According to rev-vdW-DF2, Ag2CuTi (space group P3m1) has a volume per atom of 15.8 Å3/atom.
According to PBE+D4+U, cubic ZnO (space group F-43m) ((111)-plane biaxial strain: +1%) has a volume per atom of 11.0 Å3/atom. As measured, unstrained ZnO (P63mc) has a volume of 11.90 Å³/atom (293 K, diffraction).
According to PBEsol, Cu3Au-type PtCu3 has a volume per atom of 12.3 Å3/atom.
At the PBE level, tetragonal WMoCuAl5 (space group P4/mmm) shows a volume per atom of 14.8 Å3/atom.